Q: What does GW (G0W0 from r2SCAN) give for MgCdZnSe₃ in R3m, No. 160?
A: The calculated energy band gap is 2.41 eV.

Task: estimate the PBEsol result for GaAlBP₃ in P3m1, No. 156.
Answer: calculated energy band gap 0.77 eV

Task: estimate the PBEsol+DMFT result for InFeB₂O₆ in R3̄, No. 148 (+2% strain along [112̄0], no Poisson relaxation) (remark: not the ground state).
Answer: calculated energy band gap 4.11 eV

Task: estimate the HSEsol+SOC result for Ti₅Mo in P3̄m1, No. 164.
Answer: calculated energy band gap 0.00 eV

Q: What does r2SCAN give for Ba₃Tl₂O₆ in I4/mmm, No. 139?
A: The calculated energy band gap is 0.00 eV.

Task: estimate the HSE06 result for NiPt₅Cu₄Ga₂ in C2/m, No. 12 (8 GPa).
Answer: calculated energy band gap 0.00 eV

Task: estimate the HSE06 result for IrPdCuGa in F4̄3m, No. 216.
Answer: calculated energy band gap 0.00 eV

Q: What does revTPSS give for SrAuCuGe₂ in I4̄m2, No. 119?
A: The calculated energy band gap is 0.00 eV.

Q: What does HSE12s give for MoGeO₂ in R3̄m, No. 166 (uniaxial strain ∥ [112̄0]: -3%)?
A: The calculated energy band gap is 0.00 eV.

Task: estimate the LAK result for Nb₂WO₈ in Cm, No. 8.
Answer: calculated energy band gap 2.35 eV

Q: What does HSE06 give for double perovskite barium indium tantalate?
A: The calculated energy band gap is 5.95 eV.

Task: estimate the PBEsol+DMFT result for V₂PtS₄Se₂ in P3m1, No. 156.
Answer: calculated energy band gap 0.00 eV

Q: What does HISS+SOC give for BaPbSO₆ in P312, No. 149?
A: The calculated energy band gap is 4.18 eV.

Task: estimate the HSE06 result for RbKNaAs in F4̄3m, No. 216 (lattice fixed to that of RbKNaSb).
Answer: calculated energy band gap 0.60 eV

Task: estimate the PBEsol result for Cu3Au-type Ni₃Sn (biaxially strained by -1.5% in the (001) plane).
Answer: calculated energy band gap 0.00 eV
In the lab, unstrained Ni3Sn (P63/mmc) shows a band gap of 0 eV (a metal, no gap).

Task: estimate the LMBJ result for CsNaPdH₂ in I4mm, No. 107 (biaxially strained by -0.75% in the (001) plane).
Answer: calculated energy band gap 1.09 eV